Sr2B5O9Cl (Pnn2): calculated and measured properties

Volume
- calculated, r2SCAN meta-GGA: 12.36 Å³/atom
- lab: 12.31 Å³/atom (diffraction)